Relaxed structures from a DFT study of Pb on Si's site in HfSiO4 (I41/amd)

They can include metastable forms and reference structures, such as a clean host or a free molecule. Learned potentials proposed many of the starting structures, and made any amorphous part.

A periodic cell (Hf42O168PbSi41, charge -2), relaxed in r2SCAN with forces of up to 0.12 eV/Å left:
252
Lattice="-13.1625 0 5.9708 -6.5812 -13.1625 0 3.2906 3.2906 14.927" pbc="T T T"
O -4.501 -8.242 0.319
Si -3.292 -4.929 0.742
O -6.712 -12.792 0.915
O -9.84 -12.735 1.82
O -3.297 -6.15 1.82
O -3.296 -3.718 1.824
Si -6.584 -4.922 2.23
Hf -3.269 -1.629 2.232
Pb -5.96 -11.289 2.276
O -5.38 -8.293 2.62
O -1.218 -1.657 2.642
O -5.353 -1.638 2.648
O -7.814 -8.207 2.659
O -11.931 -11.509 3.32
O -7.796 -4.927 3.317
O -5.364 -4.93 3.307
O -7.743 -11.52 3.525
Si -6.588 -8.243 3.724
Hf -9.872 -4.937 3.728
Hf -3.294 -4.933 3.724
Si -6.568 -1.643 3.728
Hf -9.718 -11.517 3.752
O -9.871 -9.432 4.145
O -9.886 -6.998 4.148
O -3.318 -7.012 4.143
O -9.865 -2.858 4.142
O -3.289 -2.871 4.144
O -3.285 -0.442 4.146
O -13.17 -9.433 4.81
O -6.559 -9.432 4.845
O -13.154 -7.005 4.809
O -6.561 -7.005 4.786
O -6.573 -2.864 4.8
O -6.579 -0.432 4.809
O -0.118 -0.487 4.895
Hf -13.134 -11.514 5.194
Si -9.879 -8.218 5.222
Hf -13.16 -4.928 5.237
Hf -6.58 -4.944 5.211
Si -3.291 -1.654 5.224
Si -9.87 -1.639 5.221
Hf -6.602 -11.544 5.387
O -17.661 -11.469 5.634
O -15.215 -11.527 5.601
O -11.084 -4.931 5.635
O -8.654 -4.933 5.637
O -4.506 -4.934 5.625
O -2.072 -4.936 5.629
O -11.123 -11.509 5.675
O -8.715 -11.536 5.698
O -4.493 -8.256 6.323
O -15.231 -8.205 6.29
O -11.094 -8.226 6.305
O -8.67 -8.188 6.308
O -2.097 -1.691 6.329
O -11.08 -1.642 6.302
O -8.647 -1.642 6.293
O -4.513 -1.645 6.299
Si -16.418 -11.502 6.683
Hf -13.163 -8.226 6.712
Hf -6.594 -8.245 6.715
Si -9.872 -4.931 6.715
Si -3.291 -4.937 6.704
Hf -13.176 -1.573 6.662
Hf -6.578 -1.645 6.71
Si -9.916 -11.513 6.754
O -13.142 -10.293 7.141
O -13.161 -6.159 7.13
O -6.585 -6.153 7.11
O -13.154 -3.725 7.127
O -6.58 -3.722 7.114
O -6.553 0.426 7.136
O -6.903 -10.224 7.242
O -0.183 0.385 7.232
O -16.32 -10.288 7.771
O -9.891 -10.29 7.828
O -3.289 -6.151 7.781
O -9.885 -6.143 7.798
O -9.872 -3.716 7.797
O -3.305 -3.723 7.786
O -9.833 0.439 7.771
O -3.309 0.429 7.829
Si -13.073 -11.517 8.206
Si -6.55 -11.485 8.207
Hf -16.457 -8.219 8.204
Hf -9.87 -8.219 8.212
Hf -3.283 -8.232 8.225
Si -13.165 -4.933 8.201
Si -6.591 -4.94 8.191
Hf -9.866 -1.648 8.212
Hf -3.285 -1.638 8.212
O -14.378 -8.215 8.619
O -11.946 -8.226 8.63
O -5.372 -8.243 8.624
O -7.821 -8.141 8.65
O -7.773 -1.673 8.589
O -1.223 -1.695 8.642
O -5.354 -1.634 8.624
O -11.935 -1.539 8.655
O -14.243 -11.532 9.332
O -11.873 -11.509 9.298
O -14.384 -4.95 9.281
O -11.951 -4.948 9.285
O -7.803 -4.933 9.277
O -5.374 -4.939 9.264
O 1.241 1.682 9.3
O -1.174 1.633 9.351
Hf -16.297 -11.543 9.659
Si -13.167 -8.226 9.701
Si -6.589 -8.213 9.703
Hf -9.881 -4.936 9.7
Hf -3.291 -4.915 9.662
Si -13.178 -1.624 9.707
Si -6.578 -1.637 9.691
Si 0.009 -1.646 9.695
Hf -3.238 1.653 9.717
O -16.435 -9.44 10.096
O -9.859 -9.433 10.129
O -9.894 -7 10.122
O -3.288 -6.986 10.106
O -9.896 -2.885 10.128
O -3.305 -2.84 10.097
O -9.658 -0.493 10.067
O -3.276 -0.414 10.126
O -18.083 -11.837 10.273
O -13.144 -2.884 10.748
O -13.168 -9.445 10.784
O -6.601 -9.429 10.783
O -13.164 -7.012 10.781
O -6.574 -6.993 10.779
O -6.586 -2.853 10.766
O -6.58 -0.424 10.782
O 0.011 -0.435 10.778
Si -16.456 -8.238 11.192
Si -9.883 -8.215 11.2
Si -3.285 -8.197 11.196
Hf -13.159 -4.928 11.181
Hf -6.583 -4.927 11.178
Si -9.838 -1.646 11.189
Si -3.288 -1.635 11.191
Hf -6.564 1.648 11.21
Hf 0.008 1.648 11.18
O -4.51 -4.864 11.547
O -2.061 -4.837 11.524
O -15.417 -11.512 11.602
O -11.092 -4.943 11.602
O -8.66 -4.939 11.601
O 2.076 1.597 11.583
O -4.516 1.655 11.626
O -2.079 1.652 11.623
O -4.527 -8.193 12.241
O -15.231 -8.212 12.264
O -11.102 -8.227 12.272
O -8.671 -8.204 12.282
O -8.643 -1.674 12.293
O -11.072 -1.567 12.252
O -4.51 -1.625 12.265
O -2.069 -1.64 12.265
O -18.045 -11.31 12.544
Si -3.273 -4.866 12.6
Hf -13.173 -8.215 12.688
Hf -6.598 -8.224 12.68
Si -9.877 -4.929 12.681
Hf -13.176 -1.635 12.683
Hf -6.582 -1.642 12.683
Hf 0.006 -1.644 12.677
Si -3.293 1.657 12.696
Si -16.506 -11.471 12.829
O -13.182 -10.3 13.098
O -6.605 -10.313 13.073
O -13.148 -6.149 13.088
O -6.581 -6.133 13.091
O -13.146 -3.719 13.08
O -6.613 -3.704 13.064
O -6.604 0.442 13.093
O -0.012 0.418 13.092
O -3.22 -6.113 13.582
O -3.292 -3.672 13.707
O -9.871 -10.286 13.767
O -9.884 -6.145 13.761
O -9.885 -3.71 13.756
O -3.286 0.439 13.769
O -16.192 -10.271 13.89
O -9.73 0.43 13.852
Hf -3.374 -8.203 14.146
Hf -9.873 -8.215 14.189
Si -13.153 -4.93 14.161
Si -6.612 -4.907 14.158
Hf -9.861 -1.625 14.187
Hf -3.288 -1.627 14.182
Si -0.012 1.641 14.162
Si -6.574 1.651 14.186
O -5.456 -8.292 14.49
O -14.368 -8.186 14.593
O -11.945 -8.227 14.589
O -7.831 -8.217 14.618
O -7.787 -1.657 14.6
O -11.939 -1.634 14.584
O -5.365 -1.629 14.583
O -1.216 -1.635 14.587
O -14.374 -4.93 15.224
O -11.944 -4.931 15.25
O -7.824 -4.934 15.239
O -5.408 -4.799 15.226
O 1.199 1.614 15.236
O -5.336 1.653 15.239
O -1.224 1.659 15.247
O -7.738 1.631 15.312
Hf -3.329 -4.933 15.552
Si -13.155 -8.215 15.672
Si -6.575 -8.229 15.668
O -3.712 -6.84 15.709
Hf -9.872 -4.933 15.671
Si -6.572 -1.645 15.676
Hf -9.826 1.648 15.705
Hf -3.278 1.664 15.678
O -16.459 -9.428 16.116
O -9.869 -9.433 16.086
O -9.878 -7.002 16.083
O -9.871 -2.867 16.085
O -3.299 -2.825 16.064
O -9.871 -0.445 16.104
O -3.289 -0.403 16.089
O -13.154 -9.436 16.745
O -13.153 -6.995 16.743
O -6.543 -6.993 16.722
O -13.133 -2.86 16.747
O -6.588 -2.852 16.763
O -6.557 -0.427 16.754
Hf -13.153 -4.924 17.146
Si -9.848 -8.217 17.17
Hf -6.565 -4.94 17.158
Si -9.87 -1.66 17.175
Hf -6.562 1.647 17.165
O -11.082 -4.923 17.575
O -8.651 -4.934 17.574
O -8.638 1.598 17.561
O -4.494 1.653 17.576
O -15.218 -8.211 18.217
O -11.084 -8.219 18.228
O -8.651 -1.653 18.248
O -11.087 -1.661 18.252
Hf -13.167 -8.216 18.649
Si -9.868 1.611 18.624
Si -9.865 -4.929 18.655
O -13.151 -6.136 19.047
O -13.172 -3.712 19.064
O -6.585 2.865 19.064
O -9.871 2.856 19.62
O -9.867 0.409 19.714
Si -13.159 -4.932 20.139
O -11.948 -1.647 20.563

A periodic cell (Hf42O168PbSi41, charge -2), relaxed in r2SCAN:
252
Lattice="-13.1625 0 5.9708 -6.5812 -13.1625 0 3.2906 3.2906 14.927" pbc="T T T"
O -4.498 -8.232 0.314
Si -3.288 -4.94 0.741
O -6.584 -10.325 0.958
O -3.286 -6.155 1.821
O -3.293 -3.723 1.82
O -9.941 -12.741 1.855
Pb -7.117 -12.061 2.235
Si -6.58 -4.958 2.23
Hf -3.289 -1.648 2.237
O -5.368 -8.233 2.639
O -5.366 -1.656 2.65
O -1.222 -1.722 2.621
O -7.814 -8.264 2.698
O -11.98 -11.497 3.348
O -7.797 -4.932 3.312
O -5.364 -4.932 3.314
O -5.396 -11.511 3.513
Si -6.566 -8.228 3.74
Hf -9.865 -4.946 3.714
Hf -3.293 -4.936 3.719
Si -6.58 -1.644 3.729
O -8.013 -10.878 3.849
Hf -9.897 -11.469 3.897
O -9.82 -2.874 4.088
O -10.091 -9.39 4.183
O -9.863 -6.987 4.166
O -3.298 -6.999 4.153
O -3.297 -2.866 4.152
O -3.268 -0.433 4.155
O -13.175 -9.443 4.819
O -13.161 -7.023 4.811
O -6.596 -6.968 4.787
O -6.579 -2.858 4.807
O -6.576 -0.428 4.809
O -0.076 -0.437 4.797
O -6.404 -9.331 4.925
Hf -13.186 -11.519 5.231
Hf -13.156 -4.968 5.226
Hf -6.585 -4.928 5.215
Si -9.839 -1.686 5.198
Si -3.29 -1.647 5.233
Hf -6.622 -11.426 5.262
Si -9.917 -8.195 5.251
O -17.57 -11.327 5.517
O -11.08 -4.946 5.631
O -8.654 -4.919 5.637
O -4.509 -4.933 5.635
O -2.074 -4.932 5.633
O -15.213 -11.532 5.661
O -11.136 -11.512 5.706
O -8.703 -11.7 5.865
O -8.673 -8.255 6.299
O -15.238 -8.232 6.298
O -11.033 -1.873 6.265
O -2.094 -1.665 6.333
O -8.629 -1.639 6.281
O -4.513 -1.641 6.307
O -11.108 -8.18 6.357
O -4.48 -8.175 6.35
O -19.091 -12.947 6.584
Hf -13.112 -1.667 6.555
Si -16.474 -11.499 6.707
Hf -13.18 -8.242 6.736
Hf -6.575 -8.205 6.722
Si -9.868 -4.937 6.718
Si -3.291 -4.936 6.71
Hf -6.582 -1.639 6.722
Si -9.952 -11.56 6.825
O -13.181 -10.303 7.149
O -13.171 -6.18 7.138
O -6.592 -6.14 7.124
O -13.138 -3.765 7.094
O -6.584 -3.712 7.132
O -6.632 -10.28 7.169
O -6.589 0.422 7.15
O 0.002 0.411 7.16
O -9.921 0.412 7.745
O -16.474 -10.301 7.808
O -9.866 -6.158 7.797
O -3.278 -6.146 7.795
O -9.847 -3.739 7.818
O -3.303 -3.725 7.795
O -9.943 -10.31 7.861
O -3.438 0.404 7.909
Si -13.207 -11.522 8.231
Hf -16.475 -8.242 8.209
Hf -9.886 -8.233 8.227
Hf -3.291 -8.226 8.212
Si -13.16 -4.947 8.2
Si -6.586 -4.929 8.207
Hf -3.307 -1.657 8.236
Hf -9.894 -1.641 8.19
Si -0.04 1.639 8.212
O -14.391 -8.23 8.635
O -11.956 -8.232 8.65
O -7.816 -8.217 8.632
O -5.372 -8.217 8.633
O -7.814 -1.654 8.621
O -5.38 -1.67 8.634
O -11.945 -1.65 8.614
O -1.231 -1.65 8.627
O -14.415 -11.528 9.303
O -11.991 -11.509 9.321
O -14.377 -4.934 9.283
O -11.946 -4.948 9.286
O -7.796 -4.94 9.293
O -5.366 -4.942 9.278
O -1.255 1.623 9.298
O 1.191 1.654 9.266
Hf -16.599 -11.513 9.727
Si -13.178 -8.23 9.716
Si -6.595 -8.228 9.705
Hf -9.87 -4.934 9.699
Hf -3.288 -4.939 9.688
Si -13.171 -1.661 9.682
Si -6.603 -1.657 9.704
Si -0.007 -1.652 9.693
Hf -3.339 1.635 9.751
O -16.466 -9.428 10.134
O -9.875 -9.444 10.144
O -9.875 -7.012 10.122
O -3.283 -7.017 10.099
O -9.88 -2.871 10.12
O -3.294 -2.866 10.113
O -9.881 -0.435 10.108
O -3.298 -0.44 10.157
O -6.594 -9.453 10.772
O -13.175 -9.44 10.801
O -13.175 -7.008 10.788
O -6.595 -7.012 10.783
O -13.156 -2.869 10.775
O -6.601 -2.875 10.782
O -6.592 -0.446 10.788
O -0.021 -0.44 10.776
Si -16.455 -8.214 11.206
Si -9.869 -8.222 11.21
Si -3.305 -8.237 11.179
Hf -13.162 -4.934 11.189
Hf -6.58 -4.948 11.196
Si -3.296 -1.665 11.214
Si -9.883 -1.644 11.187
Hf -6.626 1.637 11.184
Hf -0.026 1.633 11.173
O -15.236 -11.524 11.634
O -11.091 -4.945 11.605
O -8.656 -4.947 11.609
O -4.506 -4.913 11.572
O -2.067 -4.903 11.566
O -4.529 1.637 11.627
O -2.096 1.629 11.623
O -17.677 -11.497 11.702
O -4.531 -8.198 12.232
O -15.229 -8.223 12.277
O -11.089 -8.222 12.283
O -8.653 -8.226 12.287
O -8.667 -1.651 12.272
O -4.518 -1.67 12.28
O -2.074 -1.667 12.283
O -11.098 -1.638 12.27
Si -3.283 -4.913 12.649
Hf -13.163 -8.232 12.692
Hf -6.564 -8.241 12.701
Si -9.874 -4.946 12.684
Hf -6.588 -1.658 12.687
Hf -13.179 -1.623 12.67
Hf -0.003 -1.65 12.682
Si -9.857 1.647 12.714
Si -3.31 1.629 12.704
O -13.16 -10.305 13.105
O -6.601 -10.321 13.07
O -13.157 -6.153 13.096
O -6.571 -6.163 13.104
O -13.161 -3.716 13.09
O -6.582 -3.734 13.096
O -6.586 0.413 13.102
O 0.005 0.419 13.099
O -3.268 -6.15 13.665
O -3.293 -3.715 13.739
O -16.424 -10.299 13.791
O -9.88 -10.31 13.775
O -9.877 -6.16 13.766
O -9.878 -3.728 13.758
O -9.851 0.421 13.786
O -3.302 0.412 13.777
Hf -3.206 -8.257 14.136
Hf -9.868 -8.234 14.186
Si -13.157 -4.931 14.168
Si -6.578 -4.946 14.184
Hf -9.88 -1.659 14.174
Hf -3.294 -1.682 14.202
Si -6.577 1.634 14.173
Si -0.001 1.645 14.17
O -5.373 -8.302 14.601
O -14.377 -8.233 14.592
O -11.945 -8.235 14.594
O -7.805 -8.226 14.599
O -11.951 -1.653 14.59
O -7.803 -1.676 14.584
O -5.374 -1.661 14.588
O -1.211 -1.645 14.589
O -14.376 -4.934 15.241
O -7.791 1.637 15.25
O -1.22 1.639 15.249
O 1.214 1.667 15.248
O -11.944 -4.937 15.251
O -7.804 -4.944 15.251
O -5.37 -4.939 15.264
O -5.363 1.633 15.257
Hf -3.289 -5.075 15.644
Hf -9.883 1.62 15.643
Si -13.162 -8.238 15.671
Si -6.594 -8.237 15.691
Hf -9.866 -4.944 15.671
Si -6.588 -1.67 15.666
Hf -3.288 1.632 15.677
O -16.478 -9.462 16.083
O -9.867 -9.448 16.092
O -9.879 -7.018 16.087
O -9.88 -2.881 16.074
O -3.294 -2.872 16.078
O -9.864 -0.466 16.065
O -3.292 -0.435 16.091
O -13.16 -9.459 16.741
O -13.163 -7.011 16.735
O -13.161 -2.867 16.743
O -6.589 -0.443 16.729
O -6.585 -7.008 16.755
O -6.585 -2.878 16.753
Hf -6.587 1.632 17.147
Si -9.874 -8.231 17.174
Hf -6.577 -4.961 17.184
Hf -13.155 -4.935 17.153
Si -9.871 -1.67 17.158
O -11.12 1.498 17.473
O -8.67 1.583 17.525
O -11.085 -4.937 17.571
O -8.67 -4.922 17.56
O -4.505 1.655 17.574
O -15.226 -8.253 18.195
O -11.103 -8.236 18.239
O -11.09 -1.667 18.233
O -8.653 -1.67 18.234
Hf -13.154 -8.212 18.649
Si -9.922 1.568 18.558
Si -9.871 -4.946 18.655
O -13.116 -6.121 19.021
O -13.161 -3.709 19.067
O -6.617 2.849 19.078
O -10.072 2.819 19.512
O -9.867 0.379 19.674
Si -13.157 -4.935 20.137
O -11.943 -1.656 20.558

A periodic cell (Hf16O64PbSi15), relaxed in r2SCAN:
96
Lattice="6.5812 -6.5812 5.9708 6.5812 6.5812 5.9708 -6.5812 -6.5812 5.9708" pbc="T T T"
O -1.21 -1.608 2.652
O 1.21 -1.558 2.65
Si -0.001 -1.625 3.735
Hf 3.405 1.644 3.824
O 3.285 -2.85 4.147
O 3.337 -0.422 4.161
O 0.009 -2.863 4.793
O -0.005 -0.438 4.851
Hf 0.005 -4.936 5.229
Si 3.298 -1.639 5.229
O -4.52 -4.937 5.639
O 4.482 -4.938 5.584
O -2.077 -4.936 5.665
O 2.071 -4.937 5.663
O 4.552 1.645 5.676
O 2.095 1.645 5.832
O 2.084 -1.64 6.304
O 4.513 -1.611 6.299
Hf 6.579 -1.586 6.649
Si -3.307 -4.937 6.726
Si 3.314 -4.937 6.718
Hf 0.004 -1.664 6.698
Hf 6.579 4.882 6.652
O 6.499 -6.269 6.786
O 6.495 -3.598 6.781
Si 3.357 1.645 6.797
O 0.012 -6.145 7.109
O 0.012 -3.727 7.11
O 6.593 0.439 7.155
O 6.594 2.854 7.155
O -3.351 -6.145 7.814
O 3.353 -6.149 7.799
O -3.356 -3.73 7.816
O 3.354 -3.724 7.799
O 3.381 0.42 7.857
O 3.381 2.869 7.857
Hf -3.296 -8.218 8.215
Hf 3.306 -8.217 8.215
Si 0.035 -4.936 8.192
Pb 6.748 -4.927 8.206
Hf 3.305 -1.656 8.214
Si 6.583 1.647 8.236
O 1.229 -8.153 8.581
O -1.221 -8.147 8.581
O -1.222 -1.725 8.582
O 1.228 -1.717 8.582
O 5.371 -1.682 8.623
O 7.79 -1.734 8.62
O -1.177 -4.936 9.272
O 1.238 -4.936 9.275
O 5.376 1.645 9.322
O 7.793 1.645 9.317
Si 0.004 -8.172 9.641
O 5.3 -4.938 9.588
Si 0.004 -1.7 9.642
O 7.972 -4.944 9.712
Si 6.58 -1.666 9.706
Hf 3.308 1.645 9.734
Hf 9.852 1.645 9.726
Hf 3.292 -4.937 9.759
O 3.283 -9.439 10.13
O 3.277 -7.007 10.127
O 3.277 -2.865 10.126
O 9.916 -2.87 10.131
O 3.283 -0.433 10.13
O 9.866 -0.443 10.116
O 0.002 -9.423 10.629
O 0.001 -0.45 10.632
O 0.006 -6.981 10.76
O 0.006 -2.891 10.76
O 6.578 -2.856 10.818
O 6.59 -0.429 10.764
Hf -0.024 -11.518 11.059
Si 3.286 -8.222 11.2
Hf 0.032 -4.935 11.2
Si 3.286 -1.651 11.2
Si 9.879 -1.653 11.199
Hf 6.576 -4.938 11.339
O 2.061 -4.936 11.633
O 4.491 -4.936 11.742
O 2.068 -8.202 12.272
O 4.499 -8.233 12.279
O 2.069 -1.671 12.272
O 8.665 -1.652 12.274
O 11.094 -1.679 12.269
O 4.5 -1.642 12.277
Si 3.249 -4.937 12.748
Hf 6.585 -1.628 12.669
O 6.574 -6.175 13.145
O 6.574 -3.697 13.145
O 3.227 -6.162 13.809
O 3.229 -3.712 13.81
Hf 3.286 -8.236 14.185
Si 6.586 -4.936 14.185
O 5.344 -4.937 15.223
O 7.821 -4.937 15.229

A periodic cell (Hf16O64PbSi15, charge +4), relaxed in HSE06 with forces of up to 0.12 eV/Å left:
96
Lattice="6.5812 -6.5812 5.9708 6.5812 6.5812 5.9708 -6.5812 -6.5812 5.9708" pbc="T T T"
O 1.205 -1.61 2.605
O -1.177 -1.427 2.651
O 1.376 1.33 3.547
Si 0.069 -1.613 3.755
Hf 3.456 1.535 3.885
O 3.277 -2.903 4.122
O 3.298 -0.497 4.159
O -0.025 -2.873 4.741
O 0.017 -0.45 4.87
Hf 0.015 -4.933 5.203
Si 3.241 -1.711 5.215
O 4.487 -5.049 5.604
O -2.178 -4.935 5.581
O 2.066 -4.911 5.617
O 2.164 1.649 5.732
O 4.594 1.603 5.685
O -4.779 -5.014 6.062
O 2.047 -1.709 6.31
O 4.454 -1.629 6.27
Hf 6.473 -1.504 6.559
Si -3.28 -5.049 6.728
Si 3.274 -4.959 6.695
Hf -0.001 -1.64 6.744
Hf 6.617 4.801 6.69
Si 3.382 1.641 6.765
O 6.175 -3.634 6.891
O -0.024 -6.119 7.097
O -0.038 -3.704 7.095
O 6.661 0.461 7.094
O 6.581 2.86 7.147
O -3.153 -6.19 7.838
O 3.164 -6.157 7.784
O -3.363 -3.759 7.797
O 3.354 -3.757 7.791
O 3.34 0.429 7.823
O 3.412 2.865 7.814
Pb 7.646 -3.944 8.12
Hf -3.267 -8.27 8.188
Hf 3.225 -8.221 8.19
O 5.68 -6.117 8.233
Si -0.008 -4.907 8.169
Hf 3.27 -1.66 8.203
Si 6.62 1.626 8.207
O -1.211 -8.189 8.559
O 1.201 -8.157 8.567
O 7.773 -1.801 8.595
O 5.356 -1.533 8.561
O -1.186 -1.575 8.668
O 1.212 -1.587 8.659
O 5.359 -5.395 9.181
O -1.175 -4.878 9.285
O 1.192 -4.895 9.261
O 5.411 1.605 9.277
O 7.818 1.616 9.275
Si -0.012 -8.147 9.622
Hf 3.363 1.636 9.633
Hf 3.172 -4.941 9.675
Si 6.502 -1.65 9.677
Hf 9.863 1.626 9.671
Si 0.025 -1.552 9.756
O 3.274 -9.454 10.105
O 3.264 -7.027 10.117
O 3.305 -2.855 10.076
O 9.894 -2.897 10.099
O 9.845 -0.466 10.086
O 3.25 -0.408 10.141
O 6.522 -3.03 10.521
O -0.009 -9.357 10.674
O -0.027 -6.945 10.71
O 0.025 -2.816 10.788
O 6.61 -0.491 10.776
O 0.004 -0.381 10.919
Hf -0.095 -11.388 11.049
Si 3.267 -8.25 11.196
Hf 0.061 -4.892 11.166
Si 3.296 -1.654 11.172
Si 9.882 -1.682 11.181
Hf 6.692 -4.986 11.293
O 4.552 -4.947 11.509
O 2.11 -4.91 11.585
O 4.528 -1.685 12.219
O 8.653 -1.711 12.241
O 2.043 -8.286 12.272
O 4.489 -8.244 12.285
O 2.091 -1.654 12.269
O 11.094 -1.635 12.28
Si 3.365 -4.929 12.627
Hf 6.579 -1.61 12.675
O 6.634 -6.13 13.133
O 6.641 -3.698 13.071
O 3.325 -6.145 13.715
O 3.336 -3.741 13.724
Hf 3.39 -8.146 14.178
Si 6.64 -4.891 14.17
O 5.39 -4.9 15.207
O 7.826 -4.883 15.292

A periodic cell (Hf16O64PbSi15, charge +4), relaxed in HSE06 with forces of up to 0.33 eV/Å left:
96
Lattice="6.5812 -6.5812 5.9708 6.5812 6.5812 5.9708 -6.5812 -6.5812 5.9708" pbc="T T T"
O -1.215 -1.645 2.641
O 1.177 -1.569 2.614
Si -0.002 -1.631 3.737
Hf 3.446 1.529 3.889
O 3.261 -2.902 4.12
O 3.277 -0.495 4.163
O 0.008 -2.858 4.787
O -0.052 -0.423 4.824
Hf 0.021 -4.926 5.212
Si 3.224 -1.711 5.215
O -2.158 -4.951 5.578
O 4.492 -5.028 5.612
O 2.067 -4.925 5.626
O 2.171 1.63 5.735
O 4.591 1.592 5.691
O -4.755 -4.998 6.068
O 2.038 -1.7 6.316
O 4.441 -1.637 6.27
Hf 6.452 -1.508 6.544
Si -3.253 -5.056 6.727
Si 3.273 -4.964 6.698
Hf -0.005 -1.644 6.733
Hf 6.579 4.778 6.73
Si 3.385 1.624 6.774
O 6.209 -3.622 6.894
O -0.029 -6.12 7.101
O -0.047 -3.703 7.115
O 6.66 0.442 7.105
O 6.612 2.825 7.125
O -3.153 -6.185 7.85
O 3.22 -6.167 7.79
O -3.302 -3.751 7.785
O 3.337 -3.767 7.802
O 3.348 0.414 7.83
O 3.393 2.845 7.821
O 5.75 -5.921 8.053
Pb 7.738 -3.872 8.08
Hf -3.287 -8.267 8.188
Hf 3.258 -8.244 8.193
Si -0.021 -4.914 8.175
Hf 3.26 -1.665 8.217
Si 6.628 1.614 8.211
O -1.221 -8.189 8.558
O 1.205 -8.155 8.565
O 7.782 -1.778 8.624
O 5.352 -1.563 8.572
O -1.181 -1.566 8.676
O 1.209 -1.588 8.671
O 5.397 -5.234 8.967
O -1.18 -4.889 9.298
O 1.186 -4.91 9.265
O 5.417 1.615 9.277
O 7.827 1.623 9.278
O 7.933 -5.193 9.504
Si -0.012 -8.151 9.612
Hf 3.368 1.626 9.641
Hf 3.138 -4.951 9.68
Si 6.496 -1.648 9.693
Hf 9.87 1.63 9.67
Si 0.027 -1.552 9.775
O 3.238 -9.476 10.13
O 3.27 -7.038 10.121
O 3.289 -2.867 10.088
O 9.883 -2.898 10.095
O 9.852 -0.459 10.089
O 3.241 -0.417 10.149
O 6.519 -2.998 10.588
O -0.012 -9.364 10.662
O -0.031 -6.951 10.709
O 0.016 -2.826 10.793
O 6.598 -0.473 10.776
O -0.001 -0.38 10.938
Hf -0.085 -11.393 11.055
Si 3.257 -8.26 11.203
Hf 0.058 -4.896 11.174
Si 3.277 -1.661 11.185
Si 9.869 -1.682 11.178
Hf 6.717 -4.972 11.318
O 4.56 -4.949 11.479
O 2.116 -4.928 11.584
O 4.514 -1.679 12.225
O 8.648 -1.708 12.241
O 2.037 -8.296 12.29
O 4.485 -8.242 12.286
O 2.075 -1.661 12.285
O 11.085 -1.645 12.267
Si 3.381 -4.927 12.616
Hf 6.575 -1.615 12.671
O 6.64 -6.134 13.131
O 6.646 -3.708 13.09
O 3.345 -6.138 13.709
O 3.35 -3.74 13.715
Hf 3.41 -8.126 14.184
Si 6.645 -4.904 14.184
O 5.393 -4.912 15.215
O 7.829 -4.905 15.303

A periodic cell (Hf16O64PbSi15, charge +3, net moment 1 μB), relaxed in HSE06 with forces of up to 0.32 eV/Å left:
96
Lattice="6.5812 -6.5812 5.9708 6.5812 6.5812 5.9708 -6.5812 -6.5812 5.9708" pbc="T T T"
O -1.213 -1.679 2.641
O 1.181 -1.565 2.622
O 1.414 1.379 3.603
Si -0.009 -1.64 3.735
Hf 3.47 1.55 3.891
O 3.264 -2.896 4.123
O 3.304 -0.489 4.159
O 0.01 -2.875 4.782
O -0.038 -0.464 4.852
Hf 0.023 -4.927 5.215
Si 3.238 -1.7 5.216
O 4.483 -5.033 5.578
O -2.176 -4.938 5.587
O 2.076 -4.93 5.628
O 4.602 1.608 5.693
O 2.165 1.625 5.751
O -4.781 -5.023 6.059
O 2.05 -1.694 6.317
O 4.455 -1.619 6.266
Hf 6.481 -1.492 6.541
Si -3.28 -5.043 6.733
Si 3.296 -4.966 6.699
Hf -0.006 -1.647 6.731
Hf 6.569 4.812 6.746
O 6.194 -3.559 6.814
Si 3.386 1.627 6.773
O -0.019 -6.126 7.09
O -0.025 -3.71 7.108
O 6.661 0.458 7.112
O 6.624 2.845 7.126
O -3.161 -6.185 7.842
O 3.22 -6.167 7.785
O -3.388 -3.767 7.803
O 3.352 -3.756 7.782
O 3.363 0.415 7.832
O 3.393 2.849 7.82
O 5.821 -5.735 8.088
Pb 7.571 -4.053 8.083
Hf -3.285 -8.261 8.19
Hf 3.275 -8.231 8.196
Si 0.016 -4.921 8.171
Hf 3.268 -1.67 8.212
Si 6.623 1.635 8.211
O -1.217 -8.181 8.545
O 1.211 -8.147 8.548
O 7.763 -1.86 8.599
O 5.352 -1.562 8.577
O -1.197 -1.579 8.67
O 1.204 -1.587 8.668
O 5.387 -5.221 9.206
O -1.157 -4.882 9.282
O 1.22 -4.91 9.256
O 5.412 1.627 9.28
O 7.819 1.628 9.283
Si -0.004 -8.137 9.595
Hf 3.363 1.629 9.635
Hf 3.228 -4.966 9.674
Si 6.511 -1.66 9.683
Hf 9.861 1.625 9.67
Si 0.012 -1.554 9.765
O 3.226 -9.487 10.135
O 3.279 -7.05 10.118
O 3.29 -2.865 10.086
O 9.912 -2.897 10.105
O 9.827 -0.468 10.079
O 3.237 -0.413 10.15
O 0 -9.358 10.628
O 6.529 -2.971 10.632
O -0.023 -6.94 10.699
O 0.011 -2.816 10.796
O 6.613 -0.468 10.756
O -0.012 -0.376 10.924
Hf -0.1 -11.387 11.03
Si 3.258 -8.266 11.199
Hf 0.078 -4.883 11.163
Si 3.273 -1.66 11.183
Si 9.873 -1.678 11.177
Hf 6.678 -4.994 11.272
O 4.552 -4.95 11.53
O 2.119 -4.935 11.581
O 4.508 -1.679 12.225
O 8.655 -1.708 12.236
O 2.037 -8.265 12.276
O 4.477 -8.276 12.292
O 2.07 -1.655 12.284
O 11.087 -1.631 12.265
Si 3.358 -4.938 12.636
Hf 6.58 -1.633 12.652
O 6.629 -6.142 13.119
O 6.641 -3.711 13.079
O 3.317 -6.154 13.721
O 3.322 -3.744 13.728
Hf 3.37 -8.17 14.18
Si 6.64 -4.91 14.161
O 5.386 -4.912 15.194
O 7.823 -4.914 15.285
